Calculated properties

formula	space group	system	theory	remark	result	measured
beta-lithium antimonide	-	-	HSEsol	-	calculated smallest direct gap 3.029 eV	Li3Sb (Fm-3m): smallest direct gap = 3.1 eV (film, optical)
orthorhombic Mg2O5Zn3	Imm2	N incorporated on the O sublattice (site 3 of 3), with 10% nitrogen	HSE06+D4	doubtful	calculated widest gap near the Fermi level 1.319 eV; net spin moment of the cell 1 μB; largest spin moment on one atom 0.607 μB	Zn0.6Mg0.4O (alloy, wurtzite, P63mc): optical gap = 4.35 eV (film, 298 K, direct-gap plot, excitonic edge, barrier layer, optical transmittance)
BiSbTe3	-	sheet	hybrid DFT (HSE06)	-	electron affinity 4.45 eV	-
fluorite-type Al2Cu	Fm-3m	neutral Al antisite on the Cu site, supercell size: 24 atoms, chemical potential limit: Al-rich	PET-MAD-S 1.6 (machine-learned potential)	-	defect formation energy 0.31 eV	-
monoclinic HfS2Se2Sn	P2/m	-	DFT-LDA	-	calculated gap between filled and empty levels 0.000 eV	-
(010)-oriented orthorhombic CoNi3Pd2 surface	Amm2	7.5 Å thick film	WC	-	work function 4.73 eV	-
ReP3	Pnma	(001) surface, 5.2 Å film	DFT (PBE)	-	mean distance to the nearest neighbour 2.284 Å; distance between the film's outermost nuclei 6.207 Å; shortest distance between two atoms 2.138 Å	-
rhombohedral GeSi3	R3m	-	DFT (PBEsol)	-	lattice constant a 3.888 Å; lattice constant c 19.04 Å; density 3.136 g/cm³; mean distance to the nearest neighbour 2.366 Å; shortest distance between two atoms other than H 2.352 Å	-
monoclinic Ag2AlGaSe2Te2	C2	-	DFT (r2SCAN)	doubtful: it includes the strain energy of another functional's geometry	energy of mixing from AgAlSeTe and AgGaSeTe in the I212121 structure 0.944 meV/atom	-
Li3GdAg4	Im-3m	-	WC	doubtful: it includes the strain energy of another functional's geometry	energy of mixing from GdAg and LiAg in the Pm-3m structure 120.6 meV/atom	-
SrNi2As2	I4/mmm	-	DFT (PBE)	-	volume 18.4 Å³/atom	-
monoclinic MgO6Sn5	Cm	sheet, 1-layer	PBE+D3(BJ)	doubtful	electron affinity 2.67 eV	-